r2SCAN+rVV10 run on lithium cobalt chloride (Li2CoCl4) (Cmmm, no. 65) finished: net magnetization = 0.43 Bohr magnetons per atom [measured: saturation moment per atom = 0.34 μB (powder, in a saturating field, 2.5 K, SQUID magnetisation at 70 kOe)]
optB88-vdW run on NbReS2Se2 (P3m1, no. 156) finished: net magnetization = 0.00 Bohr magnetons per atom
PBEsol run on vanadium tin sulfide (VSnS4), freestanding sheet, isotropic in-plane strain of +1% finished: net magnetization = 0.11 Bohr magnetons per atom
r²SCAN run on strontium manganese aluminum oxide (Sr2MnAl3O8) (P21, no. 4) finished: net magnetization = 0.29 Bohr magnetons per atom
PBEsol run on lead ruthenium oxide (PbRuO3) (Pm-3m, no. 221) finished: net magnetization = 0.24 Bohr magnetons per atom
PBE run on rutile MoO2, [001] axis strained uniaxially by +2.4% finished: net magnetization = 0.67 Bohr magnetons per atom
LAK run on manganese antimonide (Mn2Sb) (P4/nmm, no. 129), alternating spin-up and spin-down (100) planes finished: net magnetization = 0.00 Bohr magnetons per atom [measured: Mn2Sb (P4/nmm): saturation moment per atom = 0.624 μB]
r2SCAN+rVV10 run on copper indium fluoride (CuInF4) (R-3m, no. 166) finished: net magnetization = 0.02 Bohr magnetons per atom
r²SCAN run on iron aluminum boride (FeAl2B6) (C2/m, no. 12) finished: net magnetization = 0.28 Bohr magnetons per atom
r²SCAN run on S2Se4V3, freestanding sheet, in the Sn3Se4S2 lattice finished: net magnetization = 0.33 Bohr magnetons per atom
PBEsol run on O3SbTi (R3m, no. 160) finished: net magnetization = 0.17 Bohr magnetons per atom
PBE run on KEuPd5Cu5 (Cmm2) finished: net magnetization = 0.58 Bohr magnetons per atom
PBEsol run on chromium nickel antimonide (CrNiSb) (P-62m, no. 189) finished: net magnetization = 1.04 Bohr magnetons per atom
LDA run on S2Se4Sn2V (Cm, no. 8), (001) in-plane biaxial strain of +2.25% finished: net magnetization = 0.09 Bohr magnetons per atom
PBEsol run on tantalum chromium carbide (Ta4CrC5) (R-3m, no. 166) (remark: doubtful) finished: net magnetization = 0.17 Bohr magnetons per atom
PBE run on R-phase BiFeO3, (0001) in-plane biaxial strain of -0.75% finished: net magnetization = 0.00 Bohr magnetons per atom [measured: BiFeO3 (perovskite): saturation moment per atom = 0.01 μB (in a saturating field, 5 K, weak ferromagnetism of canted antiferromagnet, epitaxial film, SQUID magnetometry)]
LAK run on CCrNZr (P4/mmm, no. 123) finished: net magnetization = 0.63 Bohr magnetons per atom
LAK run on HfWFe2 (P4/mmm) finished: net magnetization = 0.64 Bohr magnetons per atom
rVV10 run on lead manganese chloride (PbMnCl6) (Pmma, no. 51) finished: net magnetization = 0.48 Bohr magnetons per atom
PBE+U run on lead iron tantalum oxide (Pb2FeTaO6) (P4/mmm, no. 123), applied [110]–[001] shear of +5.4% (remark: not the ground state) finished: net magnetization = 0.50 Bohr magnetons per atom
r²SCAN run on L12 FeNi3 (Pm-3m, no. 221) finished: net magnetization = 1.31 Bohr magnetons per atom [measured: saturation moment per atom = 1.2 μB (Cu3Au type, ordered, approximate)]
LDA run on ReCl6 (R-3), -3% uniaxial strain along [0001], other dimensions held finished: net magnetization = 0.00 Bohr magnetons per atom
PBE+U run on Na3VF8 (Cmcm) finished: net magnetization = 0.00 Bohr magnetons per atom
PBEsol run on lanthanum ruthenium aluminum oxide (La2RuAlO6) (I4/m, no. 87), +1.5% biaxial (001) strain at constant perpendicular cell length finished: net magnetization = 0.10 Bohr magnetons per atom